Simulation summary

We ran EAM (force field) on NiCu<sub>3</sub>Ag<sub>2</sub> in #164 (ε_[0001] = +1%, uniaxial) and found that its strain energy is 0.631 meV per atom and its uniaxial stress (tension positive) is 1.457 GPa.

We ran DFT (PBEsol) on ZnYSn<sub>2</sub> in #139 and found that its elastic stiffness coefficient c<sub>13</sub> is 39.95 GPa, its elastic stiffness coefficient c<sub>33</sub> is 129.8 GPa, its elastic stiffness coefficient c<sub>44</sub> is 43.61 GPa, its directionally averaged bare plasma frequency is 5.759 eV, its ω<sub>p</sub> (basal plane) is 6.041 eV and its Drude plasma energy ħω_p along the c axis is 5.150 eV.

When Nb<sub>2</sub>Ru in #140 is calculated with DFT-LDA, the density of states N(E) averaged over approximately E<sub>F</sub> ± 0.2 eV is 1.054 states/eV per atom.

When ordered Mg<sub>0.25</sub>Zn<sub>0.75</sub>O in #215 (pressure: 6 GPa) is calculated with DD-r2SCANH, the computed E<sub>g</sub> (direct) is 4.022 eV. Experimentally, Mg0.25Zn0.75O (alloy, wurtzite, P63mc) has a band gap of 3.8 eV (film, 300 K, optical absorption).

When LaAgZnGa<sub>2</sub> in #22 is calculated with MACE-MPA-0 (machine-learned potential), the average volume per atom is 20.9 Å^3/atom.

When Cd2PtAg in Pmmm is calculated with r2SCAN meta-GGA, the incompressibility is 114 GPa.

When TiCu<sub>2</sub> in #129 is calculated with DFT (PBEsol), the formation enthalpy is -0.07 eV/atom.

We ran EV93 on AgF6Fr2Ga in Fm-3m, no. 225 and found that its one-third of the trace of the high-frequency dielectric tensor is 2.607, its polarization-averaged long-wavelength refractive index is 1.615 and its birefringence Δn (n<sub>e</sub> − n<sub>o</sub>) is 0.000.

When CaPb<sub>2</sub>SnTe<sub>4</sub> in #10 is calculated with DFT (PBEsol), the softest optical mode frequency at q = 0 (negative if unstable) is 26.44 1/cm.

We ran WC on lanthanum tungsten nitride in #26 and found that its formation enthalpy is -1.37 eV/atom.

When orthorhombic zinc germanium nitride in #33 is calculated with PET-MAD-S 1.6 (machine-learned potential), the formation enthalpy is -0.38 eV/atom.

When Ru<sub>4</sub>Ni<sub>2</sub>AlGa<sub>5</sub> in #107 is calculated with vdW-DF, the density of states N(E) averaged over approximately E<sub>F</sub> ± 0.4 eV is 0.563 states/eV per atom.

We ran r2SCAN meta-GGA on NbRu2RhAl2 in P4mm and found that its out-of-plane (c-axis) ρλ product is 46.70 10⁻¹⁶ Ω m².

We ran DD-r2SCANH on BaSr2Zn3O6 in C2 (at 3 GPa) and found that its computed E<sub>g</sub> (direct) is 5.167 eV.

We ran r2SCAN meta-GGA on CuAl2PSe2 in I-4m2 (remark: without LO-TO splitting) and found that its top zone-centre optical mode is 439 1/cm.

When Zr3PtAl3Si2 in P-62m is calculated with DFT (PBEsol), the softest optical mode frequency at q = 0 (negative if unstable) is 72.77 1/cm.

When ScYAl<sub>2</sub>N<sub>4</sub> in #10 is calculated with r2SCAN meta-GGA, the formation enthalpy is -1.60 eV/atom.

When SrAgP in P63/mmc is calculated with HSE06 hybrid DFT, the computed E<sub>g</sub> (direct) is 0.932 eV.

We ran r2SCAN meta-GGA on ordered Rb<sub>0.5</sub>K<sub>0.5</sub>Cl in #166 and found that its computed electronic band gap is 5.66 eV.

We ran non-SCC DFTB (tight binding) on orthorhombic tridymite (SiO2) in C2221 (-3% uniaxial strain along [001]) and found that its average volume per atom is 13.4 Å^3/atom. As measured, unstrained SiO2 (C2221) has a volume of 15.08 Å³/atom (diffraction).

When MgSn<sub>2</sub>S<sub>3</sub> in #139 is calculated with DFT (PBEsol) (remark: doubtful: the gap is so narrow that the bands may be inverted), the hole conductivity effective mass (directional harmonic mean) is 0.114 m₀.

When Zn3Cd2In2S8 in F222 (-1.2% biaxial strain in the (001) plane) is calculated with HSE06 hybrid DFT, the a is 10.90 Å, the lattice constant b is 11.06 Å, the c-axis lattice parameter is 11.55 Å, the mass density is 4.329 g/cm³, the mean distance to the closest neighbouring atom is 2.370 Å and the d<sub>min</sub>(Zn–first shell) is 2.305 Å.

When Lu<sub>2</sub>TeH<sub>4</sub> in #166 is calculated with DFT (PBEsol), the Debye temperature Θ<sub>D</sub> from the average sound velocity is 375.8 K.

We ran r2SCAN meta-GGA on 2H-silicon carbide in #186 (ε_[1-100] = +2.4%, uniaxial) and found that its a is 3.127 Å, its c-axis lattice parameter is 5.039 Å, its mass density is 3.166 g/cm³, its mean distance to the closest neighbouring atom is 1.891 Å, its d<sub>min</sub>(Si–first shell) is 1.891 Å and its d<sub>max</sub> from Si to its first coordination shell is 1.909 Å. Experimentally, unstrained SiC (2H wurtzite, P63mc) has a density of 3.2 g/cm³ (single crystal, X-ray density, X-ray diffraction). Experimentally, unstrained SiC (2H, P63mc) has a = 3.076, c = 5.058 Å.

When Sn<sub>2</sub>HfGeAs<sub>4</sub> in #8 is calculated with r2SCAN meta-GGA, the electron effective mass m* is 0.63 m₀.

We ran SevenNet-l3i5 (machine-learned potential) on YCu<sub>2</sub>Zn<sub>3</sub> in #191 and found that its formation enthalpy is -0.32 eV/atom.

When ordered Si<sub>0.5</sub>Ge<sub>0.5</sub> in #45 is calculated with GFN1-xTB (tight binding), the density of states N(E) averaged over approximately E<sub>F</sub> ± 0.4 eV is 0.178 states/eV per atom, the max. Γ phonon freq. (computed cell) is 346.0 1/cm and the mixing energy relative to Si and Ge in the Ia-3 structure is -70.25 meV per atom.

We ran DFT (PBEsol) on SrMn2Bi2 in P-3m1 (on the lattice of CaMn2Bi2) (remark: without LO-TO splitting) and found that its top zone-centre optical mode is 207 1/cm.

We ran HSE06 hybrid DFT on Cu<sub>3</sub>AgCl<sub>4</sub> in #121 (remark: without LO-TO splitting) and found that its top zone-centre optical mode is 225 1/cm.

When ordered AlAs<sub>0.5</sub>Sb<sub>0.5</sub> in #156 is calculated with r2SCAN meta-GGA, the electron effective mass m* is 0.13 m₀.

When Si<sub>2</sub>SO<sub>3</sub> in #5 is calculated with r2SCAN meta-GGA, the incompressibility is 32 GPa.

We ran DFT (PBEsol) on TlAlMo2O8 in P-3m1 and found that its computed E<sub>g</sub> (direct) is 3.951 eV.